First-principles data

| Crystal | Symmetry | System | Theory | Remark | Result | experiment |
|---|---|---|---|---|---|---|
| Hf1 N3 Nb2 | Immm, orthorhombic | under an applied pressure of 3 GPa | PBEsol | - | unit cell dimension a 3.092 Å; b lattice parameter 4.380 Å; lattice parameter c 9.508 Å; density ρ 10.48 g/cm^3; ⟨d_NN⟩ 2.173 Å; average distance from the Hf site to its 6 nearest neighbors 2.168 Å | - |
| Cu1 O6 Si2 Zn1 | R3, rhombohedral | - | SevenNet-l3i5 (machine-learned potential) | - | bulk modulus B_0 177 GPa | - |
| Al2 F8 K1 Rb1 | Cmmm, orthorhombic | - | PET-MAD-S 1.6+D3(BJ) (machine-learned potential) | - | E_form -3.69 eV atom⁻¹ | - |
| LiIn3 | Pm-3m | - | PET-OMat-S (machine-learned potential) | without LO-TO splitting | highest optical phonon frequency at Γ 197 cm^-1 | - |
| Ge2 La1 Ni2 | I4/mmm, tetragonal | - | r2SCAN | - | V/N 17.3 A^3/atom | - |
| Y2Bi2SbCl | P3m1 | - | LDA | doubtful: it includes the strain energy of another functional's geometry | E_form -0.61 eV atom⁻¹ | - |
| Ge1 Si3 | Pmn2_1, orthorhombic | -0.75% (001) biaxial strain | MACE-MPA-0 (machine-learned potential) | without LO-TO splitting | highest optical phonon frequency at Γ 413 cm^-1 | Si0.75Ge0.25 (diamond-type random alloy, Fd-3m): highest zone-centre phonon = 502 cm⁻¹ (film, 300 K, Raman scattering) |
| La2 S1 Se2 | P-6m2, hexagonal | -1.5% (10-10) biaxial strain | PBE | without LO-TO splitting | highest optical phonon frequency at Γ 307 cm^-1 | - |
| Al1 N2 Y1 | P3m1, trigonal | - | WC | - | electron effective mass m* 0.25 m0 | - |
| Al1 Pb2 Pd3 | R-3m, rhombohedral | - | PET-MAD-S 1.6 (machine-learned potential) | - | E_form -0.35 eV atom⁻¹ | - |
| zinc telluride | P6_222, hexagonal | - | Stillinger-Weber (force field) | doubtful: it relaxed to a cell whose proportions differ from the given one's by over 8% | V/N 26.8 A^3/atom | ZnTe (F-43m): volume = 28.08 Å³/atom (diffraction) |
| MgZnO2 | C2/m | at 10 GPa | r2SCAN | - | d_max from Zn to its first coordination shell 2.101 Å; (V − V_0)/V_0 -4.908 % | - |
| W2Zr2Se7Te | P3m1 | - | PBE | doubtful: it includes the strain energy of another functional's geometry | E_form -0.76 eV atom⁻¹ | - |
| Nb1 P2 Ta1 | Imm2, orthorhombic | uniaxial strain ε = +0.5% along [100] | PBE | doubtful: the k-mesh, or the interpolation on it, may be too coarse; without LO-TO splitting | highest optical phonon frequency at Γ 392 cm^-1 | - |
| alpha-zirconium monosilicide | Pnma, orthorhombic | -0.75% (010) biaxial strain | PBE | - | d_max from Si to its first coordination shell 2.907 Å; ε_⊥ (normal to the (010) plane) 0.575 % | - |
| La4B2N5 | C2/m | +1.6% uniaxial strain along [100], other dimensions held | PBEsol | - | ⟨d_NN⟩ 1.954 Å; shortest La–neighbor distance in the first coordination shell 2.449 Å; d_max from La to its first coordination shell 3.013 Å | - |
| As1 Ga4 P3 | P-4m2, tetragonal | -0.8% (001) biaxial strain | SevenNet-l3i5 (machine-learned potential) | without LO-TO splitting | highest optical phonon frequency at Γ 334 cm^-1 | - |
| Cd2HgS2Se | P3m1 | - | PBE0 | - | theoretical lowest direct band-gap energy E_dir 1.474 eV | - |
| Ag4 Ni3 | I4/mmm, tetragonal | - | vdW-DF-C09 | - | density of electronic states g(E) within roughly 0.2 eV on either side of the Fermi level 0.923 states/eV per atom; near-E_F spin polarization -39.20 %; maximum site-projected spin moment 0.508 μ_B | - |
| Ge2 Pb1 Si1 | P-4m2, tetragonal | - | rVV10 | - | density of electronic states g(E) within roughly 0.4 eV on either side of the Fermi level 0.149 states/eV per atom | - |
| Al1 O4 Sc1 Zn1 | R3m, rhombohedral | - | PBEsol | doubtful | hole conductivity effective mass (directional harmonic mean) 1.758 m0 | - |
| La1 O6 Pb2 Ta1 | C2/m, monoclinic | +2.4% (001) biaxial strain | r2SCAN | - | d_max from Ta to its first coordination shell 2.025 Å; ε_⊥ (normal to the (001) plane) -3.785 % | - |
| RhNi2AgAl4 | P4/mmm | - | PET-OMat-S (machine-learned potential) | - | V/N 13.5 A^3/atom | - |
| Fe2CoPt | P2/m | - | LDA | doubtful: it includes the strain energy of another functional's geometry | E_form 0.08 eV atom⁻¹ | - |
| antimony trisulfide | R-3m, rhombohedral | - | PBE+D3(BJ) | - | isotropic shear modulus μ (Hill approximation) 25.52 GPa; Young's modulus (Voigt–Reuss–Hill average) 62.75 GPa; elastic stiffness coefficient c11 101.4 GPa; elastic stiffness coefficient c12 28.48 GPa; elastic stiffness coefficient c13 20.65 GPa | - |
| rock-salt silver bromide | - | +1% (111) biaxial strain | AM05 | - | V/N 23.6 A^3/atom | unstrained AgBr (Fm-3m): volume = 24.04 Å³/atom (diffraction) |
| B1 N2 Sb1 | C2/m, monoclinic | +1.2% (100) biaxial strain | rVV10 | doubtful: the gap is so narrow that the bands may be inverted | electron effective mass m* 0.51 m0 | - |
| Cd1 Mg1 O4 Zn2 | Imm2, orthorhombic | - | PBE+D3 | doubtful: the cells may differ in a second way, such as a distortion that only some of them made, so their differences needn't come from the stated change | E_form -1.68 eV atom⁻¹ | - |
| Al4Sb3Bi | P-4m2 | - | PBE | - | hole conductivity effective mass (directional harmonic mean) 0.115 m0; isotropic shear modulus μ (Hill approximation) 27.27 GPa; Young's modulus (Voigt–Reuss–Hill average) 68.51 GPa; elastic stiffness coefficient c11 88.35 GPa; elastic stiffness coefficient c12 18.51 GPa | - |
| Ca1 Ge1 Se3 | - | nanosheet | r2SCAN | doubtful | work function 6.99 eV | - |
| scandium oxide | R-3c, rhombohedral | uniaxial strain ε = -3% along [1-100] | PBEsol | - | theoretical lowest direct band-gap energy E_dir 4.292 eV | unstrained Sc2O3 (cubic, Ia-3): band gap = 6.0 eV |
| Mg1 Mn1 O2 | P3m1, trigonal | - | PBEsol | not the ground state | lowest zone-centre optic mode frequency (negative when imaginary) 120.1 cm^-1 | - |